SevenNet-0 (machine-learned potential) predicts that KAuO (No. 194) (remark: without LO-TO splitting) has a highest-frequency Γ mode without LO–TO splitting of 154 cm-1.
r2SCAN predicts that Cu2SeTe (No. 187) (under uniaxial strain of +0.8% in the [0001] direction) has an average DOS within approximately ±0.2 eV of the Fermi level of 0.579 states/eV per atom, an average Fermi velocity of 6.252 10⁵ m/s, a strain energy of 0.182 meV per atom and an applied uniaxial stress (σ > 0 for tension) of 0.290 GPa.
SevenNet-l3i5 (machine-learned potential) predicts that GeHfO4 (No. 65) (under uniaxial strain of -2.4% in the [001] direction) (remark: without LO-TO splitting) has a highest-frequency Γ mode without LO–TO splitting of 761 cm-1.
SevenNet-l3i5 (machine-learned potential) predicts that Fe2IrNi (P2/m) (remark: not the ground state) has a compression modulus of 291 GPa.
optB88-vdW gives Mo2NbCN2 (No. 156) (lattice parameters set to Ta2NbCN2 values) an average DOS within approximately ±0.2 eV of the Fermi level of 0.349 states/eV per atom.
rVV10 gives NiTaSe2Te2 (P-6m2) a cell volume per atom of 23.5 Å³/atom.
PBEsol gives Ge5Se4Te (No. 12) a cell volume per atom of 22.2 Å³/atom.
PBE gives a 2D sheet of WReS4 a formation energy from the elements of -0.64 eV/atom.
PET-OMat-S (machine-learned potential) predicts that Sr2MgIrO6 (No. 225) ((111) in-plane biaxial strain of -1%) has a cell volume per atom of 12.5 Å³/atom.
PBE predicts that InAlPAs (No. 25) ((001)-plane biaxial strain: +3%, cell clamped out of plane) has an average distance from each atom to its closest neighbor of 2.527 Å, a distance from arsenic to the closest atom in its first coordination shell of 2.537 Å and a longest As–neighbour distance in the first coordination sphere of 2.678 Å.
PBE gives In2GaAlS6 (No. 187) (under an applied pressure of 4 GPa) a calculated minimum direct energy gap of 0.705 eV.
r2SCAN predicts that SrAl2ZrO6 (P4/mmm) (at 4 GPa) has a cell volume per atom of 9.8 Å³/atom.
PBE predicts that Al (No. 69) has a cell volume per atom of 18.6 Å³/atom. Experiment gives Al (Fm-3m) a volume of 16.41 Å³/atom (diffraction).
PBEsol gives RuCo2NiSi8 (P4/mmm) (at 2 GPa) a unit-cell parameter a of 5.332 Å, a cell parameter along the c axis of 5.503 Å, a D_calc of 5.332 g/cc, an average distance from each atom to its closest neighbor of 2.309 Å, a distance from cobalt to the closest atom in its first coordination shell of 2.297 Å and a longest Co–neighbour distance in the first coordination sphere of 2.297 Å.
PET-OMat-S (machine-learned potential) gives Sr2FeVO6 (No. 123) a Hill shear modulus of 88.46 GPa, a Young's modulus (Voigt–Reuss–Hill average) of 219.2 GPa, a C11 of 251.6 GPa, a C12 of 82.67 GPa, a C13 of 91.97 GPa and a C33 of 223.9 GPa.
PBE predicts that HfCoGe2Si2 (No. 160) ((11-20) in-plane biaxial strain of -3%) has a lattice strain Δd/d0 of the (11-20) planes of 2.862 %.
HSE06@PBE gives GaAl3As4 (No. 6) a calculated band gap of 1.75 eV. In the lab, Ga0.25Al0.75As (alloy, F-43m) shows a band gap of 2.0 eV (300 K, indirect, Schottky barrier photoresponse).
vdW-DF-C09 gives In2SeS (No. 187) a harmonic mean of the directional hole effective masses of 0.144 m_0, a Hill shear modulus of 16.96 GPa, a Young's modulus (Voigt–Reuss–Hill average) of 43.83 GPa and a ν_VRH of 0.292.
HSE06@PBE gives Ga8PAs7 (No. 8) a calculated band gap of 1.03 eV.
PBE+D3(BJ) predicts that HfNbSn2S8 (No. 8) ((100) in-plane biaxial strain of +1%) has a longest Hf–neighbour distance in the first coordination sphere of 2.592 Å and a lattice strain Δd/d0 of the (100) planes of -0.668 %.
PBEsol predicts that AuSbSSe (No. 38) (under an applied pressure of 0.5 GPa) has a cell volume per atom of 21.1 Å³/atom.
SevenNet-0 (machine-learned potential) gives alpha-LiGaO2 (R-3m) a cell volume per atom of 9.2 Å³/atom. In the lab, LiGaO2 (Pna21) shows a volume of 10.75 Å³/atom (diffraction).
r2SCAN predicts that CaPbRu2O6 (No. 121) (remark: doubtful: it includes the strain energy of another functional's geometry) has a formation energy from the elements of -1.61 eV/atom.
PBEsol predicts that PdNiSi2 (No. 4) (under uniaxial strain of -0.75% in the [001] direction) has a longest Si–neighbour distance in the first coordination sphere of 3.058 Å.